Simulation summary

Bi16ZrTi15O56 (space group P-1)
functional: r2SCAN meta-GGA
volume: 13 Å^3/atom

NiAs-type CoSb
functional: r2SCAN meta-GGA
volume: 17 Å^3/atom
measured: volume = 16.79 Å³/atom (diffraction)

Rb3NaPb4 (space group Cmcm)
functional: r2SCAN meta-GGA
volume: 42 Å^3/atom

Zr4Cu3 (space group I4/mmm)
functional: r2SCAN meta-GGA
volume: 18 Å^3/atom